Calculated properties

At the DFT (LDA) level, tetragonal copper(I) tetraiodomercurate(II) shows a softest optical mode frequency at q = 0 (negative if unstable) of 40.54 cm^-1. According to DFT-PBEsol, VPbO2 (R-3m) (+3% uniaxial strain along [1-100], other dimensions held) has a softest optical mode frequency at q = 0 (negative if unstable) of 36.14 cm^-1. According to DFT-PBEsol, Hg2SeTe (I-42d) has a cell volume per atom of 31.7 A^3/atom. According to DFT-r2SCAN, anatase titanium dioxide (I4_1/amd, no. 141) (under uniaxial strain of +0.8% in the [001] direction) has a softest optical mode frequency at q = 0 (negative if unstable) of 140.4 cm^-1, an average lattice thermal conductivity at 300 K of 10.09 W/(m K) and a κL along the c axis at 300 K of 7.014 W/(m K). In the lab, TiO2 (I41/amd) shows a thermal conductivity of 4.3 W/(m K) (film, 345 nm, along c, 295 K, time-domain thermoreflectance). In the lab, TiO2 (anatase, I41/amd) shows a thermal conductivity of 5.7 W/(m K) (300 nm polycrystalline sputtered film, through-thickness, electrical conductivity below 3 S/m, pulsed light heating thermoreflectance).